compound & symmetry & case & method & remark & result & experiment \\
\hline
ordered ZnTe$_{0.25}$Se$_{0.75}$ & P$\bar{4}$3m, no. 215 & - & PBEsol & - & crystallographic density D$_x$ 5.468 g/cm3; ⟨d$_{NN}$⟩ 2.476 Å; lattice parameter a 5.750 Å; average distance between Se and its 4 nearest neighbours 2.462 Å; average distance between Te and its 4 nearest neighbours 2.578 Å & - \\
MgZnSSe & P3m1, no. 156 & -1.5% isotropic strain within the (0001) plane & LDA & - & volume per atom 21.4 Å^3/atom & - \\
HfSiC$_2$ & R3m, no. 160 & (0001)-plane biaxial strain: +2.4%, cell clamped out of plane & PBEsol & doubtful & reciprocal of the direction-averaged inverse hole effective mass 1.114 m_e & - \\
fcc Ir & Fm-3m & - & r2SCAN & - & Θ$_D$ (elastic) 448.5 K & Debye temperature 420 K (calorimetric, fit of specific heat) \\
3C-carborundum & F$\bar{4}$3m, no. 216 & [111] axis strained uniaxially by +4.5% & Vashishta (force field) & - & volume per atom 10.6 Å^3/atom & unstrained SiC (F-43m): volume 10.35 Å³/atom (diffraction) \\
layered perovskite distrontium titanate & - & under 4 GPa & PBEsol & - & lattice parameter a 3.844 Å; unit-cell edge length c 12.41 Å; crystallographic density D$_x$ 5.200 g/cm3; ⟨d$_{NN}$⟩ 2.081 Å; minimum distance from O to its nearest neighbors 1.922 Å; distance from O to its farthest first-shell neighbor 1.979 Å & Sr2TiO4 (I4/mmm) at ambient pressure: density 4.7 g/cm³; Sr2TiO4 (tetragonal layered perovskite, I4/mmm) at ambient pressure: a = 3.879, c = 12.593 Å (powder, from SrCO3 + TiO2, annealed 1100 C, X-ray diffraction) \\
Mo & Im-3m & at 7.5 GPa & PBEsol & - & volume per atom 14.9 Å^3/atom & Mo (Im-3m) at ambient pressure: volume 15.57 Å³/atom (diffraction) \\
ordered In$_{0.5}$Ga$_{0.5}$N & P$\bar{4}$m2, no. 115 & -1% isotropic strain within the (110) plane & GFN1-xTB (tight binding) & - & strain energy 1.096 meV per atom; direction-averaged in-plane stress σ$_{ip}$ (positive for tension) -1.197 GPa & - \\